LiSb3O4Br2 (space group Amm2) by GGA-PBEsol => mean electron effective mass 0.55 electron masses
RuTi2O6 (space group P312), -1.5% biaxial strain in the (0001) plane by r2SCAN meta-GGA => density of states within about 0.2 eV of the Fermi level 0.281 states/eV per atom, spin polarisation near the Fermi level -99.70 %, largest spin moment on one atom 1.342 μB, energy relative to the unstrained cell 5.580 meV/atom, mean in-plane stress, positive in tension -5.630 GPa
AgAu7CuSn2 (space group Cm), ε_[100] = -0.75%, uniaxial by GGA-PBEsol => density of states within about 0.4 eV of the Fermi level 0.318 states/eV per atom, energy relative to the unstrained cell 0.112 meV/atom, uniaxial stress, positive in tension -0.309 GPa
Cs4CrTe4 (space group I-42m) by MACE-MPA-0+D3(BJ) (machine-learned potential) (remark: without LO-TO splitting) => highest zone-center phonon frequency 267 cm⁻¹
stannite Cu2CdSiTe4 (space group I-42m) by PBEsol+D3(BJ) => volume 27.0 Å³ per atom
Hg2Zn3Se3Te2 (space group Cm) by MACE-MPA-0 (machine-learned potential) => volume 28.7 Å³ per atom
CoPd (space group Pmma), (001)-plane biaxial strain: -1.5% by DFT-LDA => density of states within about 0.2 eV of the Fermi level 1.050 states/eV per atom, mean Fermi velocity 2.783 10⁵ m/s, spin polarisation near the Fermi level -74.53 %, largest spin moment on one atom 1.818 μB, energy relative to the unstrained cell 6.746 meV/atom, mean in-plane stress, positive in tension -6.325 GPa [observed: unstrained Co0.5Pd0.5 (alloy, Fm-3m): ordered moment 1.97 μB (for Co, magnetic diffuse neutron scattering)]
IrAgCoCu (space group P3m1) by DFT-LDA => net magnetic moment 0.44 μB per atom